crystal & space group & system & experiment & functional & remark & result \\
\hline
Al2 Se1 Sn1 & No. 122 & (110) biaxial strain, ε$_∥$ = +3%, ε$_⊥$ = 0 & - & PBEsol & without LO-TO splitting & maximum zone-center phonon frequency (no LO-TO splitting) 320 cm^-1 \\
Al3InAs4 & P-43m & at 6 GPa & - & r2SCAN0 & - & calculated lowest direct band-gap energy E$_{dir}$ 2.964 eV \\
Ag1 Cu1 Ga2 O4 & No. 187 & at 4.5 GPa & - & HSE06 & without LO-TO splitting & maximum zone-center phonon frequency (no LO-TO splitting) 769 cm^-1 \\
Cu2 Te3 Zr1 & No. 12 & at 2 GPa & - & r2SCAN & - & frequency of the lowest Γ-point optical mode (negative values denote imaginary frequencies) 43.14 cm^-1 \\
CaYIr2 & P4/mmm & - & - & PET-OMat-S (machine-learned potential) & - & V/N 20.1 A^3/atom \\
Y2SnAlC & P4/mmm & - & - & WC & - & density of electronic states g(E) within roughly 0.2 eV on either side of the Fermi level 0.504 states/eV per atom \\
Cu2PbGe3As6 & P1 & - & - & r2SCAN & - & density of electronic states g(E) within roughly 0.4 eV on either side of the Fermi level 0.122 states/eV per atom; highest Γ-point phonon frequency of the simulation cell 271.1 cm^-1; CuGe$_2$As$_3$–CuPb$_2$As$_3$ mixing energy (Cc endmembers as reference) 12.85 meV per atom \\
Ba2 Bi2 O2 S1 Te2 & No. 12 & - & - & PBEsol & doubtful & average ε$_∞$ 10.66; long-wavelength index of refraction (isotropic average) 3.266 \\
Cu1 Ni2 Sn1 & No. 119 & - & - & PBEsol & - & frequency of the lowest Γ-point optical mode (negative values denote imaginary frequencies) 135.4 cm^-1; phonon-limited in-plane resistivity ρ$_{ab}$ at room temperature 8.646 μΩ·cm; 300 K lattice-scattering resistivity along c 9.357 μΩ·cm; e-ph coupling constant 0.262; electronic mean free path ℓ at room temperature 8.839 nm \\
GaAl2P3 & Pmn21 & - & - & PBEsol & - & calculated lowest direct band-gap energy E$_{dir}$ 1.395 eV \\
Mg1 N2 Sn1 & No. 141 & - & - & HSE06 & - & θ$_D$^el 678.0 K \\
Mo2 Ni1 Pt1 Ti8 & No. 139 & - & - & PBEsol & - & V/N 15.3 A^3/atom \\
Ca2 Ru2 Zn1 & No. 12 & - & - & r2SCAN & - & calculated E$_g$ 0.00 eV \\
Mn1 Pt1 & No. 221 & fixed NiMn cell & unstrained Mn1 Pt1 (P4/mmm): ordered moment = 4.3 μB (for Mn, neutron diffraction) & HSE12 & - & density of electronic states g(E) within roughly 0.2 eV on either side of the Fermi level 0.238 states/eV per atom; spin polarisation near the Fermi level -10.91 %; maximum local spin moment 4.232 μ_B \\
O2 Se1 & No. 43 & - & O2 Se1 (P42/mbc): volume = 14.65 Å³/atom (173 K, diffraction) & PBEsol & - & V/N 13.9 A^3/atom \\
TiMnTe4 & P-3m1 & at 1.5 GPa & - & PBEsol+DMFT & - & maximum dynamically screened moment of a d shell in the paramagnetic state 3.010 μ_B; max. instantaneous d moment 3.260 μ_B \\
rock-salt InN & Fm-3m & -2.4% biaxial strain in the (110) plane, other dimensions held & - & SOGGA & - & total energy per atom referenced to zero strain 21.66 meV per atom; mean in-plane stress σ$_∥$ (positive = tensile) -11.99 GPa \\
Mo2 Si8 Ti1 W1 & No. 123 & - & - & HISS & - & calculated E$_g$ 0.00 eV \\
ordered HgS$_{0.25}$Se$_{0.5}$Te$_{0.25}$ & No. 121 & - & - & HSE06 & - & formation energy from the elements -0.28 eV atom⁻¹ \\
AuCuGa2Te4 & I-42m & - & - & WC & without LO-TO splitting & maximum zone-center phonon frequency (no LO-TO splitting) 217 cm^-1 \\
Ba4BiTe2I & I4/mmm & - & - & PET-OMAD-S (machine-learned potential) & - & C$_{44}$ 7.31 GPa; Poisson's ratio (Voigt–Reuss–Hill average) 0.279; longitudinal sound speed in the polycrystalline material 2.837 km s⁻¹; aggregate shear-wave velocity V$_S$ 1.572 km s⁻¹; θ$_D$^el 148.6 K \\
As1 B2 N1 & No. 115 & at 4 GPa & - & B3PW91 & - & calculated E$_g$ 1.20 eV \\
Mn1 Se4 Te2 W2 & No. 156 & - & - & HSE12 & not the ground state & maximum local spin moment 4.020 μ_B \\
Cs1 I3 Rb2 & No. 164 & - & - & N12 & without LO-TO splitting & maximum zone-center phonon frequency (no LO-TO splitting) 83 cm^-1 \\